First-principles data

γ-LiBO₂, ε_biax = -0.75% in the (001) plane | HSE06@PBE | calculated smallest valence-to-conduction band gap at the same k-point 9.248 eV; vs expt.: unstrained LiBO2 (P21/c): optical gap = 7.56 eV (vacuum-UV transmission cutoff)
Pt₂AgRu (P3m1, #156) | SevenNet-0 (machine-learned potential) | cell volume per atom 15.7 Å³/atom
Zn₂SSe (P4̄m2, #115) | DFT-LDA | cell volume per atom 20.1 Å³/atom
ZnSiN₂ (R3m, #160), ε_biax = +1.5% in the (112̄0) plane | DFT (PBE) | elastic strain energy 5.153 meV/atom | half-trace of the in-plane stress tensor (compression negative) 4.991 GPa